Computed values

| crystal | symmetry | system | experiment | functional | cell volume per atom [Å3/atom] |
|---|---|---|---|---|---|
| Ge1 Si2 | #164 | +2.4% [1-100] uniaxial strain | - | Tersoff (force field) | 21 |
| Ge1 O6 Si2 | #21 | -1.6% isotropic strain within the (001) plane | - | PET-MAD-S 1.6 (machine-learned potential) | 14 |
| Hf1 O4 Sn1 | #65 | - | - | rSCAN | 12 |
| ordered In0.75Al0.25Sb | #47 | - | - | DFT-LDA | 26 |
| MoP | P-6m2 | -1.5% biaxial strain in the (0001) plane | unstrained MoP (P-6m2): volume 14.35 Å³/atom (diffraction) | GGA-PBE | 14 |
| ordered Tl3Si0.5Ge0.5F7 | #65 | -1.2% isotropic strain within the (100) plane | - | PET-OMat-S (machine-learned potential) | 18 |
| Ti5Mo2C3N4 | Imm2 | +1.5% biaxial strain in the (100) plane | - | GGA-PBEsol | 10 |
| ordered PbHf0.5Zr0.5O3 | #107 | at 5 GPa | - | MACE-MPA-0 (machine-learned potential) | 14 |
| Cd3Be3S5Se | P3m1 | -1% uniaxial strain along [0001] | - | r²SCAN | 20 |
| Hf1 N3 Ti1 Zr1 | #156 | - | - | SevenNet-l3i5 (machine-learned potential) | 11 |
| Be1 Ge1 P2 | #160 | - | - | GGA-PBE | 18 |
| B2 Te5 | #87 | - | - | GGA-PBE | 29 |